DFT results

MACE-MPA-0 (machine-learned potential) predicts that CoPt2NiSi4 (space group Pm) has a bulk modulus of 176 GPa.
DFT (PBE) predicts that TlGaPAs (space group Pmm2) has a bulk modulus of 53 GPa.
DFT (PBEsol) gives ordered GeSe0.5Te0.5 (space group P4/mmm) a bulk modulus of 51 GPa. Experiment gives GeSe0.5Te0.5 (alloy, R3m) a bulk modulus of 43 GPa (synchrotron powder XRD in a diamond anvil cell).
MACE-MPA-0 (machine-learned potential) gives HfAg5Sn2 (space group Pmm2) a bulk modulus of 80 GPa.
RPBE predicts that Ag (elemental silver) has a bulk modulus of 73 GPa. Experimentally, Ag (Fm-3m) has a bulk modulus of 103 GPa (fcc, isothermal).
DFT-LDA gives CuMgS2 (space group P-4m2) a bulk modulus of 75 GPa.
MACE-MPA-0 (machine-learned potential) predicts that TaAs (space group P63/mmc) has a bulk modulus of 226 GPa.
PET-MAD-S 1.6 (machine-learned potential) gives ordered Cs0.6Rb0.4Cl (space group P4/mmm) a bulk modulus of 18 GPa.
WC predicts that CaMg2N2 (space group P-3m1) has a bulk modulus of 100 GPa.
PET-MAD-S 1.6 (machine-learned potential) gives HgZn2Sn3P6 (space group P-4m2) a bulk modulus of 66 GPa.
MACE-MPA-0 (machine-learned potential) predicts that HfCoNiSi2 (space group Cmme) has a bulk modulus of 172 GPa.
DFT (PBEsol) gives cubic TiB (space group Fm-3m) (on the lattice of TiC) a bulk modulus of 298 GPa.